At the LAK level, Hf6SeS5 (P-62m) shows a computed band gap of 0.00 eV. According to WC, Na2Fe2OS2 (I4/mmm) has a V/N of 15.9 Å³/atom. At the AM05 level, CaAg2Te2 (P-3m1) shows a heat of formation of -0.65 eV atom⁻¹. At the optPBE-vdW level, CuCo2Hf (P4/mmm) (fixed HfRh2Cu cell) shows an electronic density of states near the Fermi level (within about 0.2 eV) of 0.909 states/eV per atom, a mean Fermi speed of 1.770 10⁵ m/s, a degree of spin polarisation around EF of -86.03 % and a largest local magnetic moment (spin contribution) of 0.569 μ_B. According to HSE, Sr6Ag3AlSn2 (C2) (+2% uniaxial strain along [001], other dimensions held) has an electronic density of states near the Fermi level (within about 0.4 eV) of 0.524 states/eV per atom, an E_strain of 2.376 meV atom⁻¹ and a σ (uniaxial, tension positive) of 1.084 GPa. According to GGA-PBEsol, Ga2SSe2 (I41md) has an average electron effective mass of 0.20 mₑ. According to PET-OMat-S (machine-learned potential), Cd3Hg2Zn2Te7 (R3m) has an elastic tensor component C44 of 13.53 GPa, a Poisson's ratio (Hill) of 0.314, a vL (polycrystal) of 3.036 km s⁻¹, an aggregate shear-wave velocity VS of 1.581 km s⁻¹ and a θD^el of 161.8 K. According to DFT-LDA, CdPt3 (Cmmm) has an electronic density of states near the Fermi level (within about 0.2 eV) of 0.783 states/eV per atom and a mean Fermi speed of 4.799 10⁵ m/s. According to AM05, GaAlBa6O10 (I-42m) has a computed band gap of 0.00 eV. In the lab, unstrained YAlO3 (P63/mmc) shows a volume of 12.34 Å³/atom (diffraction). At the r²SCAN level, YAlO3 (R-3c) (+2.4% biaxial strain in the (0001) plane) shows a V/N of 10.5 Å³/atom. According to optB88-vdW, lithium hexafluorostannate (P-31m) (fixed Li2PbF6 cell) has a computed band gap of 4.81 eV. At the HSE12 level, PdV (Pmma) (uniaxially strained by +1.5% along [100]) shows an electronic density of states near the Fermi level (within about 0.2 eV) of 0.865 states/eV per atom, a mean Fermi speed of 4.139 10⁵ m/s, an E_strain of 1.805 meV atom⁻¹ and a σ (uniaxial, tension positive) of 3.057 GPa. At the HSE level, MnCaTe2O8 (C2/m) (remark: doubtful: two programs disagree under PBEsol) shows a lowest zone-center optical phonon frequency (negative if imaginary) of 90.27 cm-1. According to r²SCAN, chalcopyrite copper aluminium ditelluride ((001) biaxial strain, ε = -0.8%) has a V/N of 27.2 Å³/atom. Experiment gives unstrained HfO2 (phase not stated) a smallest direct gap of 5.9 eV. At the HSE level, HfO2 (Pca21) (-3% uniaxial strain along [010]) shows a computed smallest valence-to-conduction band gap at the same k-point of 6.155 eV. According to PBEsol+U, H4CrO2Br2 (C2/m) has an average electron effective mass of 1.22 mₑ. According to GGA-PBEsol, CuK5O2Te (P4/mmm) (remark: doubtful) has a ⟨ε∞⟩ of 3.459, an average κL at 300 K of 1.498 W/(m K), a lattice thermal conductivity κ⊥ (normal to c) at 300 K of 1.550 W/(m K), a κph ∥ c at 300 K of 1.395 W/(m K), a κl,avg (300 K, no isotope scattering) of 1.506 W/(m K) and a long-wavelength refractive index n∞ averaged over polarisation directions of 1.860. According to r²SCAN, PbIn2Cl6 (R3) has a heat of formation of -1.29 eV atom⁻¹. According to rVV10, TaSnTiSe6 (P3m1) has a bulk modulus of 39 GPa. At the LAK level, AlSr2GeP (P2_1/m) (fixed Ca2AlGeP cell) (remark: doubtful: the gap is so narrow that the bands may be crossed or inverted) shows a computed band gap of 0.09 eV. At the r2SCAN+rVV10 level, IrMo (P4/mmm) shows a heat of formation of -0.31 eV atom⁻¹. According to r²SCAN, Cs2Rb2OIBr (I4mm) has a heat of formation of -1.64 eV atom⁻¹. At the HSE level, W3Ta2Ti (P-3m1) (remark: doubtful: it includes the strain energy of another functional's geometry) shows a heat of formation of -0.02 eV atom⁻¹. According to GGA-PBEsol, rock-salt burnt lime (Fm-3m) has a highest zone-center phonon frequency of the computed cell of 386.4 cm-1. At the rev-vdW-DF2 level, AlCoPtZr (F-43m) (remark: not the ground state) shows a V/N of 15.5 Å³/atom. At the r2SCAN+D3(BJ) level, HfSSe (P6_3mc) shows a lowest zone-center optical phonon frequency (negative if imaginary) of 17.81 cm-1. At the CAM-B3LYP level, SnSi3 (Pmmn) (-4.5% uniaxial strain along [010], other dimensions held) shows a computed smallest valence-to-conduction band gap at the same k-point of 3.477 eV. At the GGA-PBEsol level, AuSrBaSb (F-43m) shows an elastic tensor component C44 of 16.93 GPa, a Poisson's ratio (Hill) of 0.282, a vL (polycrystal) of 3.051 km s⁻¹, an aggregate shear-wave velocity VS of 1.681 km s⁻¹ and a θD^el of 176.8 K. According to GGA-PBEsol, Pt2AgCu3 (P4/mmm) has an elastic tensor component C33 of 205.3 GPa, an elastic tensor component C44 of 100.5 GPa, a directionally averaged bare plasma frequency of 6.649 eV, an in-plane Drude plasma frequency of 6.821 eV, an intraband plasma frequency ωp (E ∥ c) of 6.290 eV and a direction-averaged resistivity scaling figure of merit (ρ0λ) of 8.585 10⁻¹⁶ Ω m². At the rev-vdW-DF2 level, ZrMgSb (P4/nmm) shows a V/N of 23.1 Å³/atom. According to HSE, Sn2AsSe (R-3m) has a heat of formation of -0.16 eV atom⁻¹. At the rVV10 level, CrAu3 (Pm-3m) shows a heat of formation of 0.11 eV atom⁻¹.